Simulation summary

r2SCAN+rVV10 gives AlIn5Ba6K6P12 (P2/c) a net magnetic moment of 0.00 μB per atom.
r2SCAN meta-GGA predicts that the (001) surface of Na2DyTcO6 (P21/c) has a surface energy of 0.90 J/m².
r2SCAN+rVV10 gives a (010)-oriented NbTl3S4 surface (Pnma) a surface energy of 0.23 J/m².
r2SCAN meta-GGA gives BaZr4N6 (C2/c) a bulk modulus of 138 GPa.
r2SCAN+U gives Ni9Co2O12 (C2/m) a density of 6.55 g/cm³ and an energy above competing phases of 57 meV/atom.
r2SCAN meta-GGA gives ordered Ga1.5Al0.5O3 (P21/m) a net magnetic moment of 0.00 μB per atom.
r2SCAN meta-GGA predicts that M-yttrium orthotantalate has a formation energy of -3.56 eV per atom. Experimentally, YTaO4 (C2/c) has a formation enthalpy of -2067 kJ/mol (powder, 298 K, oxide melt solution calorimetry).
HSE06 hybrid DFT predicts that HoZnAsO (R-3m) has a volume of 17.3 Å³ per atom.
r2SCANh gives IrSn14Ti4AsO40 (P-1) a volume of 11.4 Å³ per atom.
r2SCAN+rVV10 predicts that a (0001)-oriented LaRbSi2Te2O12 surface (P-3) has a semilocal electron affinity of 0.92 eV and a semilocal ionisation energy of 5.20 eV.
r2SCAN+rVV10 gives CuLu3S5 (P2/m) a volume of 21.7 Å³ per atom.
r2SCAN+rVV10 gives the (113) surface of Ca11LaCd10As9Se9 (Cm) a surface energy of 0.82 J/m².
HSE06 hybrid DFT gives calcium ferrite-type strontium indium oxide a formation energy of -2.01 eV per atom.
HSE06 hybrid DFT predicts that Al2Sc2La2SrSiO12 (I41/acd) has a calculated band gap of 5.38 eV.
r2SCAN+rVV10 predicts that the neutral point defect V_O in FeMgLaCaO6 (Pc) (O-rich regime) has a formation energy of 2.36 eV.
r2SCAN+rVV10 gives CuY6Cs5Se12 (P321) a volume of 31.8 Å³ per atom.
HSE06 hybrid DFT predicts that BiCsO2 (C2/c) has a net magnetic moment of 0.00 μB per atom.
r2SCAN meta-GGA gives AuCu3O4 (P2/m) a formation energy of -0.55 eV per atom.
r2SCAN meta-GGA predicts that cubic boron nitride has a shear modulus of 402 GPa and a Young's modulus of 897 GPa. In experiments on it, the shear modulus is 409 GPa (cubic) and the Young's modulus is 850 GPa (cubic, polycrystal, bulk, 100 nm indent depth, nanoindentation).
r2SCAN+rVV10 gives a neutral Bi vacancy in NaBiTeSe (R3m) (Bi-rich) a formation energy of 3.06 eV.
r2SCAN meta-GGA predicts that manganese aluminum (MnAl) (I41/amd) has a root-mean-square Fermi velocity of 5.61 10⁵ m/s, a plasma frequency along a of 5.09 eV, a plasma frequency along b of 5.09 eV and a plasma frequency along c of 3.52 eV.
r2SCAN+rVV10 predicts that Th5Mn2Ni2N9 (Immm) has a largest atomic moment of 2.59 μB and a lead of parallel spins over the best other order of -60 meV per magnetic atom.
r2SCAN meta-GGA gives a (11-20)-oriented 4H-zinc monosulfide surface a surface energy of 0.52 J/m².
r2SCAN meta-GGA predicts that HgFeTi2 (P4/nmm) has a volume of 16.3 Å³ per atom.